DFT results

crystal, space group, case, theory, remark, result, lab value
PbB2ZrO6, #148, under 12 GPa, r2SCAN, -, average volume per atom 11.3 Å³/atom, -
Pb2CdSnS4, P4mm, -, HSE06, -, theoretical band gap 0.23 eV, -
ZrSn2S4Se2, Cm, -, LDA, -, theoretical smallest direct gap 0.879 eV, -
Cr2TaHfC4, P2/m, -, HSE06, not the ground state, bulk elastic modulus 250 GPa, -
Sc5Sb4S, I4/m, -, SOGGA, -, N(E) within ~0.2 eV of E_F 0.294 states/eV per atom, -
HfSnTeS3, -, two-dimensional (2D) nanosheet, PBEsol, -, N(E) within ~0.2 eV of E_F 0.163 states/eV per atom, -
ordered Cd0.25Mg0.75S0.625Te0.375, #156, -1% (0001) biaxial strain, TASK, -, electron effective mass 0.40 m0, -
fct CoPt, -, +1% [001] uniaxial strain, optB88-vdW, -, average volume per atom 13.5 Å³/atom, unstrained CoPt (P4/mmm): volume 13.34 Å³/atom (diffraction)
SrCdCu2As2, #164, -, PET-MAD-S 1.6 (machine-learned potential), without LO-TO splitting, top zone-centre optical mode 196 cm⁻¹, -
Rb2PtBrCl2I, #38, -, PBEsol, doubtful, hole conductivity effective mass (directional harmonic mean) 2.079 m0, -
Sn2Cr3Se8, #12, -, PBEsol+DMFT, -, largest screened d-shell local moment in the paramagnetic phase 3.281 μB; largest instantaneous d-electron local moment 3.506 μB, -
InZrSc5Sn, #38, -, r²SCAN+rVV10, doubtful: it includes the strain energy of another functional's geometry, ΔH_f -0.41 eV/atom, -
C28H14O6, #14, under 8 GPa, MVS, -, electron effective mass 1.64 m0, -
Cd6Si2NF, #225, fixed Ca6Si2NF cell, WC, -, N(E) within ~0.2 eV of E_F 0.432 states/eV per atom, -
Y4Ir7Ge6, #229, -, r2SCAN, -, N(E) within ~0.4 eV of E_F 0.346 states/eV per atom; G_H 104.9 GPa; modulus of elasticity (Hill average) 261.2 GPa; single-crystal elastic constant C11 295.0 GPa; single-crystal elastic constant C12 108.3 GPa; single-crystal elastic constant C44 113.5 GPa, -
Ni3Al, I4/mmm, -, HSE03, -, average volume per atom 11.0 Å³/atom, -